| compound | symmetry | system | measured | functional | remark | result |
|---|---|---|---|---|---|---|
| Ga₂Cd₃SnO₈ | Cm | - | - | r²SCAN | - | computed Eg (direct) 0.622 eV |
| W2SSe3 | - | sheet | - | SCAN | - | hole conductivity effective mass (directional harmonic mean) 0.393 m_e |
| 3C-silicon carbide | - | - | smallest direct gap = 6.0 eV (3C, 298 K) | GW (G₀W₀@PBEsol) | - | computed Eg (direct) 5.576 eV |
| CoPSe₃ | R3̄ | - | - | r²SCAN+rVV10 | - | volume per atom 20.1 Å³/atom |
| Cd₂STe | P3m1 | - | - | HSE | - | computed Eg 0.93 eV |
| Ga₂AlBN₄ | Cm | - | - | rVV10 | - | shortest N–neighbor distance in the first coordination shell 1.441 Å; first-shell N bond distance (max.) 1.822 Å |
| Mg2SnGeO6 | R3 | -2% biaxial strain in the (11-20) plane | - | HSE06@PBE | - | computed Eg 4.06 eV |
| TaSiC₂ | P3m1 | - | - | MACE-MPA-0 (machine-learned potential) | - | modulus of rigidity (Hill average) 53.83 GPa; Hill-averaged Young's modulus 146.0 GPa; elastic stiffness coefficient c11 256.1 GPa; elastic stiffness coefficient c12 102.8 GPa; elastic stiffness coefficient c13 142.4 GPa; elastic stiffness coefficient c33 238.3 GPa |
| zinc-blende cadmium telluride | - | +1% uniaxial strain along [001] | unstrained CdTe (F-43m): volume = 34.01 Å³/atom (diffraction) | DFT-LDA | - | volume per atom 32.8 Å³/atom |
| zinc-blende ZnTe | - | +0.5% biaxial strain in the (110) plane | unstrained ZnTe (sphalerite, F-43m): static permittivity = 9.67 | GGA-PBEsol | doubtful | static dielectric constant ε0 11.6 |
| Na₂CdSnO₄ | I4̄m2 | at 3 GPa | - | HSE06@PBE | - | computed Eg 2.37 eV |
| GeSi₅N₈ | Pm | -2.4% biaxial strain in the (001) plane | - | GGA-PBE | - | volume per atom 10.6 Å³/atom |
| CsCd4As3 | P4/mmm | - | - | GGA-PBE | - | E_f -0.26 eV/atom |
| RbTlO | P4/nmm | - | - | r²SCAN | - | hole conductivity effective mass (directional harmonic mean) 1.064 m_e |
| NiCuAl | P3m1 | - | - | SevenNet-0 (machine-learned potential) | without LO-TO splitting | highest phonon wavenumber at q = 0 (without LO–TO splitting) 409 cm⁻¹ |
| Ge7Si | P3m1 | -1.5% uniaxial strain along [11-20] | - | PET-OMAD-S (machine-learned potential) | - | lowest optical phonon frequency at Γ (imaginary shown as negative) 48.99 cm⁻¹ |
| GaAl₄N₅ | R3m | - | - | GGA-PBEsol | - | hole conductivity effective mass (directional harmonic mean) 0.682 m_e; modulus of rigidity (Hill average) 115.6 GPa; Hill-averaged Young's modulus 290.4 GPa; elastic stiffness coefficient c11 392.3 GPa; elastic stiffness coefficient c12 119.8 GPa |
| ScInN₂ | C2/m | +4.5% biaxial strain in the (001) plane | - | mBJ | - | average electron effective mass 0.23 m_e |
| Cs₂Sn₂Cl₃Br₃ | P4mm | - | - | PBE+D3 | - | E_f -1.56 eV/atom |
| hcp Co | P63/mmc | +3.6% biaxial strain in the (0001) plane, other dimensions held | unstrained Co (P63/mmc): saturation moment per atom = 1.751 μB | DFT-LDA | - | magnetic moment per atom 1.58 μ_B/atom |
| CdZn₃Se₂Te₂ | Pm | - | - | r²SCAN | - | average electron effective mass 0.11 m_e |
| CdSnSeTe | P3m1 | - | - | DFT-LDA | - | D(E) averaged from about 0.2 eV below to about 0.2 eV above EF 0.056 states/eV per atom |
| CSi₂ | C2/m | -2.4% biaxial strain in the (100) plane | - | GFN1-xTB (tight binding) | - | volume per atom 14.0 Å³/atom |
| YSc2N3 | Immm | - | - | GGA-PBE | - | E_f -2.03 eV/atom |
| CuCoNi2Al4 | Pmmm | +2% uniaxial strain along [010] | - | GGA-PBEsol | - | D(E) averaged from about 0.2 eV below to about 0.2 eV above EF 0.458 states/eV per atom; ΔE vs. the undeformed cell 1.537 meV atom⁻¹; uniaxial stress (tension positive) 2.028 GPa |
| In₄Ga₄As₇Sb | Amm2 | - | - | PET-OMat-S (machine-learned potential) | - | volume per atom 27.5 Å³/atom |
| CdZnO₂ | R3m | on the lattice of MgZnO2 | - | GGA-PBEsol | - | computed Eg 0.00 eV |
| HgZnSSe | R3m | -1% biaxial strain in the (0001) plane | - | PET-OMAD-S (machine-learned potential) | - | volume per atom 23.4 Å³/atom |
| CuSnO2 | - | sheet, +0.8% uniaxial strain in its plane, at right angles to a shortest lattice vector | - | optB86b-vdW | doubtful | D(E) averaged from about 0.2 eV below to about 0.2 eV above EF 0.260 states/eV per atom |
| WSnO₄ | Pnna | +2% biaxial strain in the (100) plane | unstrained WSnO4 (β, P213): optical gap = 2.91 eV (powder, microcubes) | HSE06@PBE | - | computed Eg (direct) 2.030 eV |
| platinum diselenide | - | free-standing 2D crystal, on the lattice of ZrSe2 | - | GGA-PBEsol | - | lowest optical phonon frequency at Γ (imaginary shown as negative) 177.3 cm⁻¹ |
| Rb₃K₃Cu₂O₂ | P4̄m2 | - | - | GGA-PBEsol | doubtful: the gap is so narrow that the bands may be inverted | hole conductivity effective mass (directional harmonic mean) 1.118 m_e |